First-principles data

| compound | symmetry | expt. | method | result |
|---|---|---|---|---|
| Fr2O (francium oxide) | R-3m, #166 | - | r²SCAN+rVV10 | E_form -1.15 eV atom⁻¹ |
| EuPO4 | P21/c, #14 | formation enthalpy -1870 kJ/mol, or -3.231 eV/atom (powder, 298 K, oxide melt solution calorimetry) | r2SCAN | E_form -2.97 eV atom⁻¹ |
| ZrNbAl2 intermetallic | P4/mmm, #123 | - | r2SCAN | zirconium electric field gradient (Vzz) 4.96 ×10²¹ V/m²; Zr-site field-gradient asymmetry parameter 0.00; Zr quadrupolar coupling magnitude 21.1 MHz; highest pure quadrupole resonance frequency of zirconium 6.34 MHz; niobium electric field gradient (Vzz) 4.95 ×10²¹ V/m²; Nb-site field-gradient asymmetry parameter 0.00 |
| LiFeN | Pnma | - | r2SCAN | valence-band separation Ev1 − Ev2 within the VBM spin channel 0.00 eV |